compound	space group	system	method	remark	result	measured
trigonal Cd5MgSTe5	P3m1	-	GGA-PBEsol	doubtful	mean lattice thermal conductivity at 300 K 2.886 W/(m K); lattice thermal conductivity across the c axis at 300 K 3.177 W/(m K); mean lattice thermal conductivity at 300 K with a single isotope of each element 2.917 W/(m K)	-
rhombohedral AlGaSSe2	R3m	-	HSE06+D3	without LO-TO splitting	highest zone-center phonon frequency 423 cm⁻¹	-
orthorhombic CuZn2Ga	Pmm2	-	GGA-PBEsol	without LO-TO splitting	highest zone-center phonon frequency 230 cm⁻¹	-
trigonal BaCo2F6	P-31m	+2.4% strain along the [11-20] axis, no transverse cell relaxation	MACE-MPA-0 (machine-learned potential)	-	energy relative to the unstrained cell 2.384 meV/atom; uniaxial stress, positive in tension 1.896 GPa	-
AgSc2AsSe2	I-4m2	+2% uniaxial strain along [100]	r2SCAN meta-GGA	-	static dielectric constant 10	-
tetragonal Cs2CdO2	I4/mmm	-	WC	-	calculated smallest direct gap 1.769 eV	-
monoclinic CaTeF6	C2/m	-	GGA-PBEsol	without LO-TO splitting	highest zone-center phonon frequency 565 cm⁻¹	-
cubic Ba2Sb	Fm-3m	-	rev-vdW-DF2	-	bulk modulus 26 GPa	-
orthorhombic InAl2NAs2	Imm2	biaxially strained by -1.5% in the (100) plane	HSE06 hybrid DFT	-	volume 19 Å³ per atom	-
tetragonal Mo2IrZn	P4/mmm	-	DFT-LDA	-	density of states within about 0.2 eV of the Fermi level 0.882 states/eV per atom; mean Fermi velocity 3.752 10⁵ m/s	-
cubic zinc(II) sulfide	-	uniaxially strained by +2% along [110]	PET-MAD-S 1.6 (machine-learned potential)	-	volume 20 Å³ per atom	unstrained ZnS (F-43m): volume = 19.09 Å³/atom (diffraction)
In2P2S2Te5Se	P1	-0.5% uniaxial strain along [010]	GGA-PBEsol	-	volume 30 Å³ per atom	-
hexagonal Mg2ZnO3	P-6m2	biaxially strained by -1% in the (0001) plane	revTPSS	-	calculated band gap 2.0 eV	-
Pb4SSeTe2	R-3m	-	GGA-PBEsol	-	formation energy -0.5 eV per atom	-
orthorhombic Al5P4As	Imm2	-	HSEsol	-	calculated band gap 2.0 eV	-
monoclinic Ca2SnGeTe4	P2/m	-	MS1	-	calculated smallest direct gap 1.279 eV	-